Rh2NiCu4 [I4/mmm]; r2SCAN; net spin moment: 0.21 Bohr magnetons per atom
Ni7Ag [#225]; HSE06; net spin moment: 0.91 Bohr magnetons per atom
Ba2VO4 [#139], biaxial ε∥ = +3%, (100) plane; optB86b-vdW+U; net spin moment: 0.14 Bohr magnetons per atom
gamma′-Ni3Al, biaxial ε∥ = +1.6%, (001) plane; r2SCAN; net spin moment: 0.22 Bohr magnetons per atom; vs measured: unstrained Ni3Al (L12, Pm-3m): saturation moment per atom = 0.0575 μB
NaLaVO4 [#129], under uniaxial strain of -2.25% in the [001] direction; HSE12 (remark: not the ground state); net spin moment: 0.14 Bohr magnetons per atom
FeRhAl2 [#123]; r2SCAN; net spin moment: 0.10 Bohr magnetons per atom
inverse Heusler Fe2CoSi [F-43m], +1.5% biaxial strain in the (001) plane; PBEsol; net spin moment: 1.22 Bohr magnetons per atom; vs measured: unstrained Fe2CoSi (F-43m): saturation moment per atom = 1.3 μB (polycrystal, 1.8 K, SQUID magnetometry)
Eu4STe3 [#12]; r2SCAN; net spin moment: 3.50 Bohr magnetons per atom
Sc2HfCo3 [#123]; r2SCAN; net spin moment: 0.22 Bohr magnetons per atom
CeAu2Al [#225], at the lattice parameters of CeAu2In; WC; net spin moment: 0.15 Bohr magnetons per atom
Sc2Mn2RuSn [#12]; PBEsol; net spin moment: 0.67 Bohr magnetons per atom
MnNi4Ga3 [#166]; r²SCAN+rVV10; net spin moment: 0.57 Bohr magnetons per atom
TiCrSn2O8 [Immm]; r2SCAN; net spin moment: 0.17 Bohr magnetons per atom
MnFe2Co3 [#123]; LDA (VWN); net spin moment: 2.21 Bohr magnetons per atom
D019 Ni3In, under uniaxial strain of -0.8% in the [1-100] direction; PBEsol; net spin moment: 0.12 Bohr magnetons per atom
V3Mn6Zn2Cd [#65]; r2SCAN (remark: doubtful); net spin moment: 1.14 Bohr magnetons per atom
CrFePt2Pd2Cu2 [#21]; HSE06 (remark: not the ground state); net spin moment: 1.00 Bohr magnetons per atom
CdMn2SnO6 [#146], at the lattice parameters of ZnMn2SnO6; r2SCAN; net spin moment: 0.80 Bohr magnetons per atom
PtNO2F6 [#65]; PBEsol+SOC; net spin moment: 0.05 Bohr magnetons per atom
KBaV2O6 [#225], at the lattice parameters of KBaTa2O6; r2SCAN; net spin moment: 0.10 Bohr magnetons per atom
Fe2CrCSn [P4/mmm], +1.5% uniaxial strain along [001]; r²SCAN+rVV10; net spin moment: 1.34 Bohr magnetons per atom
Ni2CuGa [#119], at the lattice parameters of Ni2CuAl; BEEF-vdW; net spin moment: 0.00 Bohr magnetons per atom
TiAs [#187]; HSE12s; net spin moment: 0.47 Bohr magnetons per atom
BaMnPF [#129]; HSE06; net spin moment: 1.25 Bohr magnetons per atom